Ag$_7$Zr$_6$F$_{31}$ in R$\bar{3}$, ε_[11$\bar{2}$0] = -1%, uniaxial
functional: HSE06
c-axis length: 9.939 Å
volumetric mass density: 5.590 g/cc
nearest-neighbor distance averaged over all atoms: 2.169 Å
shortest Ag–neighbor distance in the first coordination shell: 2.463 Å
maximum first-shell Ag–neighbour separation r$_{max}$: 3.177 Å
mean transverse strain ε$_{trans}$: 0.375 %
expt.: unstrained Ag7Zr6F31 (R-3): a = 14.009, c = 9.79 Å (diffraction)

Fe$_3$PtPd$_2$Ni$_2$ in Amm2, biaxial ε$_∥$ = +0.5%, (010) plane
functional: GGA-PBEsol
maximum first-shell Fe–neighbour separation r$_{max}$: 2.767 Å

Zr$_2$OF$_5$ in I4/mmm
functional: BEEF-vdW
heat of formation: -3.59 eV atom⁻¹

VPd$_3$ in Pm$\bar{3}$m, biaxial ε$_∥$ = -1%, (001) plane
functional: r²SCAN
maximum site-projected spin moment: 1.645 μB

Ti2FeIr2CuGa2 in P-4m2
functional: MACE-MPA-0 (machine-learned potential)
lowest optical phonon frequency at Γ (imaginary shown as negative): 40.49 cm-1

Ca$_3$Mg$_6$Sb$_2$PAs$_3$ in P31m
functional: r²SCAN
average volume per atom: 24.7 Å3/atom

Y2Ni4AlSi3 in P-4m2, +1.6% biaxial strain in the (001) plane
functional: r²SCAN
lattice constant a: 4.012 Å
c-axis length: 9.442 Å
volumetric mass density: 5.724 g/cc
nearest-neighbor distance averaged over all atoms: 2.461 Å
shortest Ni–neighbor distance in the first coordination shell: 2.277 Å
maximum first-shell Ni–neighbour separation r$_{max}$: 2.368 Å

Sr$_2$Ta$_2$O$_7$ in Cmc2$_1$, ε_[010] = +1.5%, uniaxial
functional: TASK
average electron effective mass: 0.78 m_0

KTaO3 in Pm-3m
functional: HSE06
average volume per atom: 12.7 Å3/atom
expt.: volume 12.69 Å³/atom (298 K, diffraction)

HfZrPdS$_6$ in P1, biaxial ε$_∥$ = +1%, (010) plane
functional: r²SCAN
calculated minimum direct energy gap: 1.183 eV

LaAu$_6$Si$_2$ in P4/mmm, (001) biaxial strain, ε$_∥$ = +1.6%, ε$_⊥$ = 0
functional: GGA-PBEsol
density of states within about 0.2 eV of the Fermi energy: 0.377 states/eV per atom
strain energy E$_s$: 7.559 meV/atom
mean in-plane normal stress in the tension-positive convention: 3.899 GPa

SiC in P$\bar{4}$m2, biaxial ε$_∥$ = +1%, (001) plane
functional: LDA
average volume per atom: 10.6 Å3/atom
expt.: unstrained SiC (R3m): volume 10.34 Å³/atom (diffraction)

TiRhAgAl in I$\bar{4}$m2
functional: RPA@r²SCAN
heat of formation: -0.33 eV atom⁻¹

ZrTaS$_2$Te$_2$ in P3m1, ε_[1$\bar{1}$00] = -1.2%, uniaxial
functional: rev-vdW-DF2
calculated E$_{gap}$: 0.00 eV

S in Pm-3m
functional: MACE-MPA-0 (machine-learned potential)
average volume per atom: 17.3 Å3/atom
expt.: S (Fddd): volume 25.78 Å³/atom (diffraction)

ScZr5Co6 in Immm, spins ferromagnetic
functional: GGA-PBEsol
magnetic moment: 0.19 μ_B/atom

Ti$_3$NbCN$_3$ in Amm2
functional: PET-OMat-S (machine-learned potential)
remark: without LO-TO splitting
highest Γ-point phonon frequency: 676 cm-1

orthorhombic ZnSiN$_2$, shear strain of +1.5% between the [001] and [100] directions
functional: mBJ
hole effective mass (harmonic mean over directions): 1.357 m_0

C$_{10}$H$_6$Se$_2$ in P$\bar{1}$, biaxial ε$_∥$ = +2%, (001) plane
functional: HSE06+D3
calculated E$_{gap}$: 3.19 eV

C$_{50}$H$_{48}$N$_6$O$_2$ in P$\bar{1}$
functional: PBE0
calculated minimum direct energy gap: 1.794 eV

ScBr$_2$I in C2/m, biaxial ε$_∥$ = -2.4%, (001) plane
functional: HSE06+D3
average volume per atom: 33.5 Å3/atom

CuLuTe2 in R-3m
functional: TASK
average electron effective mass: 0.30 m_0

La9Co2Sn3 in P-3m1
functional: GGA-PBEsol
density of states within about 0.4 eV of the Fermi energy: 0.853 states/eV per atom

Sr$_2$Ni$_6$Sn in C2/m
functional: HSE03
calculated E$_{gap}$: 0.00 eV

ScTi$_2$Mn$_3$ in P4/mmm
functional: PBEsol+DMFT
largest local d moment surviving at long times in the paramagnet: 1.032 μB
maximum instantaneous local moment of a d shell: 2.187 μB
m*/m$_{band}$: 1.873

YScSe in P4/nmm
functional: PET-MAD-S 1.6 (machine-learned potential)
G$_{Hill}$: 35.26 GPa
Young's modulus (Voigt–Reuss–Hill average): 90.58 GPa
C$_{11}$: 101.2 GPa
C$_{12}$: 82.48 GPa
C$_{13}$: 34.67 GPa
C$_{33}$: 126.2 GPa

YScAu2Cd2 in P4/mmm, -1.5% biaxial strain in the (110) plane
functional: SevenNet-0 (machine-learned potential)
strain energy E$_s$: 4.053 meV/atom
mean in-plane normal stress in the tension-positive convention: -2.087 GPa

Hf$_2$Pt$_2$Se$_5$Te$_3$ in Pm
functional: vdW-DF3-opt1
density of states within about 0.4 eV of the Fermi energy: 0.274 states/eV per atom

Zr$_5$Ge$_3$ in P6$_3$/mcm, biaxial ε$_∥$ = +2%, (0001) plane
functional: r²SCAN
perpendicular strain ε$_⊥$ along the (0001) normal: -0.795 %

PdPt3Si8 in Pm-3m
functional: SevenNet-l3i5 (machine-learned potential)
G$_{Hill}$: 17.32 GPa
Young's modulus (Voigt–Reuss–Hill average): 50.12 GPa
C$_{11}$: 174.4 GPa
C$_{12}$: 148.6 GPa
C$_{44}$: 21.09 GPa
Poisson's ratio ν$_H$ in the Hill approximation: 0.447

Na2InGaTe4 in I-42m
functional: SCAN+rVV10
calculated E$_{gap}$: 0.72 eV

Pb$_4$CdS$_2$Te$_3$ in Cm, pressure: 1 GPa
functional: PET-MAD-S 1.6 (machine-learned potential)
average volume per atom: 29.9 Å3/atom